Simulation summary

At the PBEsol level, AuLi₄NI₂ in Immm (remark: doubtful) shows a hole effective mass (harmonic mean over directions) of 0.705 m_e. According to r2SCAN, Zr3RuCd2 in P4/mmm has an electronic DOS in a window of about ±0.2 eV centered on the Fermi energy of 0.765 states/eV per atom. According to LDA, SnYCu in P6₃mc has a lowest optical phonon frequency at Γ (imaginary shown as negative) of 104.3 cm-1. At the PET-OMat-S (machine-learned potential) level, PdMo₃ in Pm3̄n shows a longitudinal wave velocity of the polycrystalline aggregate of 5.536 km/s, a polycrystalline shear wave velocity of 2.538 km/s and a θD from the mean sound velocity of 341.1 K. According to PBEsol, AgNiMg₂ in Fm3̄m has a bulk modulus K of 84 GPa. Experiment gives CuS (P63/mmc) a volume of 17.01 Å³/atom (diffraction). According to MACE-MPA-0 (machine-learned potential), CuS in P6₃mc has an atomic volume of 18 Å³/atom. At the HSE06 level, Ir₂MoZr₃ in Cmmm shows a computed band gap of 0.0 eV. According to PBEsol, ScY₂MgO in P4/mmm (remark: without LO-TO splitting) has a highest Γ-point phonon frequency of 412 cm-1. According to r2SCAN, Hf2GaC in R-3m has a basal-plane ρλ of 13.05 10⁻¹⁶ Ω m² and a ρλ along the c-axis of 40.46 10⁻¹⁶ Ω m². At the OFR2 level, ordered TaTiGe₀.₅Si₀.₅ in P4mm shows a computed band gap of 0.0 eV. At the TASK level, LuNaPo₂ in R3̄m shows a conduction-band effective mass of 0.46 m_e. At the r2SCAN level, ZnMoZrHf in P4mm shows a room-temperature resistivity of 31 micro-ohm cm.